Ca6Mg5Al in Immm by PBEsol+D3(BJ) → density of electronic states g(E) within roughly 0.4 eV on either side of the Fermi level 0.761 states/eV per atom
RhPtPd₆ in P4/mmm, neutral V_{Pd} center (next to 8 Pd and 4 Pt), 32-atom cell, from the pure elements by hybrid DFT (HSE06) (remark: doubtful: it includes the strain energy of another functional's geometry) → formation energy E_f 1.5 eV
Y₇CoI₁₂ in R3̄, neutral V_{Y} center (6-fold site), 40-atom cell, from the pure elements by DFT (r2SCAN) → formation energy E_f 1.4 eV
V₂Au in Fmmm by DFT (LDA) → density of electronic states g(E) within roughly 0.4 eV on either side of the Fermi level 0.903 states/eV per atom
Ta₄MoCr in P4/mmm, (110) facet, 4.5 Å film by DFT (PBEsol) → work function 4.6 eV
V₆Ga₂C in I4/mmm, (101) facet, 13.2 Å film by SG4 → work function 4.2 eV
ZrAuZn₂ in F4̄3m, (110) facet, 11.4 Å film by MS-B86bl → work function 4.2 eV
Fe₅Co₄Ni in P4/m by DFT (LDA) → net magnetization 2.1 Bohr magnetons per atom [observed: Fe5Co4Ni (alloy, Im-3m): saturation moment per atom = 2.126 μB (300 K, VSM saturation at room temperature)]
BiIn₂SbTe₆ in Cm, neutral Te_{In} center (site 2 of 2), 30-atom cell by HSE06+D3(BJ) → theoretical largest energy gap near the Fermi level 0.327 eV, theoretical gap between the highest occupied and lowest unoccupied levels 0.000 eV
cubic perovskite TlMnCl3 in Pm-3m, Cu substituting for Mn, 1 in 6 by DFT (r2SCAN) → a 4.972 Å, average nearest-neighbor distance at the 6-coordinate dopant site 2.460 Å, relative change in volume per atom -1.862 %
BaPdGa₆ in P4/mmm, neutral Ga_{Pd} center, 32-atom cell by DFT (LDA) → density of electronic states g(E) within roughly 0.4 eV on either side of the Fermi level 0.291 states/eV per atom
Pd2AuTe6 in P-31m, (11-20) surface, 14.2 Å film by hybrid DFT (HSE06) → work function 4.6 eV